Calculations on the (100) facet of Cd3SSeTe in Imm2 (8.9-Å-thick slab) with LAK yield an ionization potential of 5.67 eV. With PBE, we obtain for a slab model of the (010) surface of PdAuSn8 (slab thickness of about 12 Å, surface indexed in the ordered cell) a work function of 4.02 eV. With LDA, we obtain for the (100) facet of B27 TiSi (13.1-Å-thick slab) (remark: doubtful: it includes the strain energy of another functional's geometry) a surface energy of 2.62 J/m2. When HfO2 (phase not stated) is measured, the electron affinity is 2.5 eV. With SCAN, we obtain for the (010) facet of monoclinic HfO2 (7.8-Å-thick slab) an electron affinity of 1.65 eV. Calculations on indium incorporated on the magnesium sublattice in spinel MgGa2O4 (1/4 substitution) with vdW-DF-cx yield a substitution energy of 4.28 eV. Calculations on the (100) facet of D023-ZrGa3 (8.0-Å-thick slab) with PBE yield a work function of 4.08 eV. Calculations on the (010) facet of Mg2Zn4S3Te3 in Cm (18.5-Å-thick slab) with PBEsol+D3(BJ) yield an electron affinity of 4.03 eV. Calculations on a nanosheet of 1T-CrTe2 (4L) with LDA yield a magnetic moment of 0.81 μB/atom. Calculations on Li substituting for Na in NaNbS2 in P63/mmc (1 in 8) with PBE yield a substitution energy of -0.18 eV. With r2SCAN, we obtain for the (110) facet of body-centered cubic Li (9.7-Å-thick slab) a surface energy of 0.50 J/m2. With r2SCAN, we obtain for Cu substituting for Ag in AgCrSe2 in R3m (1 in 7) a substitution energy of 0.23 eV. With PBEsol, we obtain for the (11-20) surface of Al2AsSb in P3m1 (6.3 Å film) (remark: doubtful: it includes the strain energy of another functional's geometry) a surface energy of 0.65 J/m2. Measurements on MgF2 (P42/mnm) find a band gap of 12.2 eV. With PBE0@PBE, we obtain for fluorite MgF2 in Fm-3m a calculated band gap of 9.14 eV. When BiSBr (Pnma) is measured, the band gap is 1.88 eV (SbSI type). Calculations on demicheleite-(Br) (BiSBr) with HSE06@PBE yield a calculated widest gap near the Fermi level of 2.688 eV and a calculated gap between filled and empty levels of 2.688 eV. Calculations on PtNiGeSi in Pmn21 with SevenNet-l3i5 (machine-learned potential) yield a lowest optical phonon at the zone centre (negative if imaginary) of 61.14 cm⁻¹. Calculations on selenium incorporated on the phosphorus sublattice in ordered AlP0.5As0.5 in R3m (1/7 substitution) with PBEsol yield a substitution energy of 0.52 eV. Calculations on a neutral antimony monovacancy (next to 1 Al and 3 Ga) in ordered Ga0.4Al0.6Sb in Imm2 (30-atom cell, chemical potentials of the pure elements) with PBEsol yield a formation energy of 2.94 eV. With GLLB-SC, we obtain for SnSi2Ge3 in I-4m2 an electron effective mass of 0.07 m_e. With PBE, we obtain for the (111) facet of L12 TiPt3 (6.8-Å-thick slab) a calculated band gap of 0.00 eV. Calculations on the (110) facet of chalcopyrite CuGaTe2 (6.5-Å-thick slab) with r2SCAN (remark: doubtful: it includes the strain energy of another functional's geometry) yield a surface energy of 0.36 J/m2. With LDA, we obtain for a slab model of the (001) surface of NbB (thickness of about 8 Å, with substitution of the outermost Nb by Ta) a work function of 3.72 eV. Measurements on SnS2 (P-3m1) find an ionisation energy of 6.44 eV (single crystal, 300 K, slight surface contamination, possible band bending, XPS). With r2SCAN+rVV10, we obtain for a nanosheet of 1T-SnS2 (3L) an ionization potential of 7.00 eV. With r2SCAN+D3(BJ)-ATM+SOC, we obtain for Y2PtZn in P4/mmm a density of states within about 0.4 eV of the Fermi level of 0.540 states/eV per atom. In experiments on HfSiO4 (I41/amd), the volume is 10.73 Å³/atom (diffraction). Calculations on HfSiO4 in P63mc with revTPSS yield a volume of 23.2 Å³/atom. Calculations on the (010) facet of monoclinic Ga2Se3 (18.0-Å-thick slab) with BLYP (remark: doubtful: it includes the strain energy of another functional's geometry) yield a surface energy of 0.21 J/m2. Calculations on the (001) surface of Na3SbS4 in I-43m (14.2 Å film) with PBEsol yield an electron affinity of 4.15 eV. With LDA, we obtain for CrSi in P63/mmc a density of states within about 0.2 eV of the Fermi level of 1.012 states/eV per atom, a mean Fermi velocity of 1.866 10⁵ m/s, a spin polarisation near the Fermi level of 26.03 % and a largest spin moment on one atom of 1.673 μB. With PBEsol, we obtain for the (001) facet of fcc In (7.0-Å-thick slab) (remark: doubtful) a density of states within about 0.2 eV of the Fermi level of 0.380 states/eV per atom. Calculations on a sheet of WMoSe4 in Pmma (2 layers) with GLLB-SC yield a hole mass (harmonic mean over directions) of 1.268 m_e. Calculations on aluminum incorporated on the tin sublattice in MgZnSnO4 in Imma (1/4 substitution) with PBEsol (remark: doubtful) yield a substitution energy of -1.88 eV. Calculations on a substitutional gallium atom in Si in Ia-3 (1/32 substitution) with AM05 yield a calculated gap between filled and empty levels of 0.000 eV. With HSE06, we obtain for MgAl2N2 in R-3m a calculated smallest direct gap of 2.452 eV.